Simulation summary

With DFT (r2SCAN), we obtain for a (30-31) slab of GaFe3Si2 (space group P6/mmm) a work function of 4.55 eV. With the study of adsorption in HSE06 (starting from r2SCAN+rVV10's structures), we obtain for a (110) slab of In2GeTe (space group I-42d) a DFT-HSE06 adsorption energy of atomic hydrogen of 0.19 eV. With r2SCAN+rVV10, we obtain for FeDyB (space group P4/nmm) (remark: 4f levels left out) a computed E_gap of 0.00 eV. Calculations on C_i in Ir2Fe (space group Immm) with DFT (r2SCAN) yield a C binding energy (one added atom) of -1.75 eV, an effective volume of one added carbon atom of 8.3 Å³ and a total magnetic moment of the cell with one extra C atom relative to the pristine cell of 1.64 μ_B. With r2SCAN+rVV10, we obtain for ZnHgMg2Se4 (space group I-42m) an E_f of -0.98 eV atom⁻¹. Calculations on a (111) slab of vacancy-ordered double perovskite rubidium hexabromostannate(IV) (space group Fm-3m) with r2SCAN+rVV10 yield an energy of adsorption of CO using the density functional chosen for this attempt of -0.204 eV and a CO bond distance in the adsorbed state of 1.125 angstrom. With a search for surface states (r2SCAN), we obtain for wurtzite-derived Mg2SbN3 a computed in-gap extent of unoccupied surface states below the bulk CBM of 0.02 eV, a computed extension of filled surface states into the gap from the valence band edge of 0.02 eV and a computed combined extension of occupied and unoccupied surface states into the gap of 0.03 eV. With r2SCAN+rVV10, we obtain for Li2NbOF5 (space group Cm) a mean atomic volume of 10.5 Å³/atom. With DFT (r2SCAN), we obtain for the (0001) surface of Na2Ag4In3 (space group P-3m1) a surface energy of 0.45 J m⁻². With DFT (r2SCAN), we obtain for Ga2Co4FeV (space group P4/mmm) a mean atomic volume of 11.7 Å³/atom. With DFT (r2SCAN), we obtain for Ta2Mo3 (space group I4/mmm) an E_f of -0.13 eV atom⁻¹. Calculations on Va_O[0] in TiCu6O8 (space group I422) (O-rich limit) with DFT (r2SCAN) yield a formation enthalpy of 1.89 eV. With r2SCAN+rVV10, we obtain for a (010) slab of Ga2Mg5La (space group Immm) a surface energy of 0.94 J m⁻². Calculations on Ca2HfO4 (space group Pbca) with an estimate of Ce³⁺'s light (PBEsol ΔSCF and a learned potential's force constants) yield an estimated Stokes shift for trivalent cerium of 0.31 eV and an estimated PL linewidth of each Ce(III) doublet component at T = 300 K of 229 meV. Calculations on a (20-21) slab of kappa-phase Mo4Hf9B with DFT (r2SCAN) yield a surface energy of 2.37 J m⁻². Calculations on CaCoTiP3O12 (space group R3c) with r2SCAN+U yield a volumetric mass density of 3.14 g/cc and a formation energy ΔEcp relative to the most competing phases of 22 meV atom⁻¹. Calculations on RhPb15Te24 (space group P1) with r2SCAN+rVV10 yield a net magnetization of 0.00 Bohr magnetons per atom. With r2SCAN+U, we obtain for Mn3Cd2O8 (space group C2/m) (remark: the magnetic order is undecided) a net magnetization of 0.69 Bohr magnetons per atom. With r2SCAN+rVV10, we obtain for Rh6Ni5 (space group P-1) a shear modulus μ of 115 GPa and a Young modulus of 298 GPa. With r2SCAN+rVV10, we obtain for AlBe2AgTe4 (space group I-4) an E_f of -0.40 eV atom⁻¹. With r2SCAN+D4, we obtain for TaHfSe4 (space group C2/m) a shear modulus μ of 25 GPa and a Young modulus of 61 GPa. Calculations on Va_S[0] in Sc2ZnS4 thiospinel with r2SCAN+rVV10 yield a vacancy-induced Δμ_tot of 0.00 μ_B. With DFT (r2SCAN), we obtain for GdRhAl (space group Pnma) a volumetric mass density of 8.21 g/cc, a formation energy ΔEcp relative to the most competing phases of -40 meV atom⁻¹, a crystal binding energy relative to isolated atoms of 5.26 eV atom⁻¹ and a DOS at the Fermi level of 0.59 per eV per atom. With DFT (r2SCAN), we obtain for Ni7Ti (space group P-6m2) a K0 of 210 GPa. With r2SCAN+rVV10, we obtain for AlLiNa2P2 (space group Ibam) a computed E_gap of 2.05 eV. With DFT (r2SCAN), we obtain for a (0001) slab of K3Ta3O12B2 (space group P-62m) a surface energy of 0.74 J m⁻². With DFT (r2SCAN), we obtain for Ta2Cr3Si (space group P63/mmc) a shear modulus μ of 146 GPa and a Young modulus of 369 GPa. With DFT (r2SCAN), we obtain for a (111) slab of NbZrGe (space group Pnma) a surface energy of 2.29 J m⁻². Calculations on YGeSi (space group Cmcm) with DFT (r2SCAN) yield a shear modulus μ of 53 GPa and a Young modulus of 131 GPa. With r2SCAN, without spin-orbit coupling, over all directions, we obtain for chalcopyrite silver gallium disulfide an electron effective mass m* of 0.19 mₑ. Calculations on a (010) slab of Sc4GeTe3 (space group Cmmm) with r2SCAN+rVV10 yield a surface energy of 0.69 J m⁻². With r2SCAN+rVV10, we obtain for the (110) surface of Cd3Al2Ge3O12 (space group Ia-3d) a surface energy of 1.69 J m⁻².